According to r²SCAN+rVV10, Ta8Zn (space group I4/mmm) has a shear modulus of 56 GPa and a Young's modulus of 154 GPa. According to HSE, cubic spinel CuIn5S8 has a calculated band gap of 1.14 eV. As measured, CuIn5S8 (alloy, Fd-3m) has a band gap of 1.35 eV (0 K, intrinsic resistivity and Hall effect). According to GGA-PBEsol, a ZrVGe(001) slab (space group I4/mmm) has a surface energy of 1.92 J/m². At the r²SCAN+rVV10 level, Y5Ag2Sb (space group I4/mcm) shows a magnetic moment of 0.00 μB per atom.